Calculated properties

rev-vdW-DF2 run on LaSn3 (space group Pm-3m), on the lattice of LaPb3 (remark: without LO-TO splitting) finished: maximum zone-center phonon frequency (no LO-TO splitting) = 113 cm⁻¹
rev-vdW-DF2 run on Li2AgCd (space group F-43m) finished: V/N = 17.6 Å³ per atom
PBEsol run on Na6S5O (space group P3) finished: lattice parameter a = 7.490 Å, c-axis length = 5.306 Å, D_calc = 2.024 g/cc, average distance from each atom to its closest neighbor = 2.264 Å, shortest O–neighbor distance in the first coordination shell = 1.717 Å, longest O bond length in the first coordination shell = 1.717 Å
RPBE run on beta-Si₃N₄, shear strain of +6.75% between the [0001] and [112̄0] directions finished: calculated Eg (direct) = 4.348 eV [experiment: unstrained Si3N4 (γ, spinel, Fd-3m): band gap 5.05 eV (direct)]
PBEsol run on AlBr₃, free-standing 2D crystal finished: VBM depth below vacuum = 7.03 eV
LDA run on cubic SrTiO₃, +1.5% (001) biaxial strain (remark: doubtful) finished: directional harmonic mean hole mass ⟨1/mh*⟩⁻¹ = 1.121 m_e
LDA (VWN) run on NiCuAl (space group I4mm), +1% (100) biaxial strain finished: calculated bandgap = 0.00 eV
PBE run on MnFePtNi (space group Pmmm), +1.5% (010) biaxial strain (remark: not the ground state) finished: calculated bandgap = 0.00 eV
PET-OMat-S (machine-learned potential) run on ZrMoN₂ (space group R3̄m), +0.75% (101̄0) biaxial strain finished: V/N = 11.1 Å³ per atom
PBE run on δ′-NbN (space group P6₃/mmc), -3% (112̄0) biaxial strain finished: V/N = 10.3 Å³ per atom [experiment: unstrained NbN (P63/mmc): volume 10.55 Å³/atom (diffraction)]
PBE+D3(BJ) run on WTiS₂Se₂ (space group P6̄m2) finished: V/N = 19.1 Å³ per atom
PBE run on LiScBi₂O₇ (space group C2) (remark: without LO-TO splitting) finished: maximum zone-center phonon frequency (no LO-TO splitting) = 615 cm⁻¹
r2SCAN run on GaAl₂Sb₃ (space group Imm2) finished: electron effective mass m* = 0.17 m_e
PET-MAD-S 1.6+D3(BJ) (machine-learned potential) run on ZrPtS₄ (space group P2/m) finished: min. optical phonon freq. at Γ (imag. as negative) = -32.98 cm⁻¹
SevenNet-l3i5+D3(BJ) (machine-learned potential) run on ordered AlP₀.₄As₀.₄Sb₀.₂ (space group Imm2) finished: G_Hill = 30.75 GPa, isotropic Young's modulus in the Voigt–Reuss–Hill (VRH) scheme = 80.77 GPa, VRH Poisson's ratio = 0.314, hardness (Vickers, empirical estimate) = 4.643 GPa, longitudinal wave speed cL in a polycrystal = 5.766 km s⁻¹, transverse elastic wave velocity in the polycrystal = 3.006 km s⁻¹
PBE run on wurtzite GaSb finished: G_Hill = 27.96 GPa, isotropic Young's modulus in the Voigt–Reuss–Hill (VRH) scheme = 69.46 GPa, second-order elastic constant C11 = 85.20 GPa, second-order elastic constant C12 = 28.28 GPa, second-order elastic constant C13 = 19.42 GPa, second-order elastic constant C33 = 99.47 GPa [experiment: GaSb (F-43m): Young's modulus 85 GPa (polycrystal, 298 K); GaSb (phase not stated): shear modulus 34.2 GPa (isotropic average)]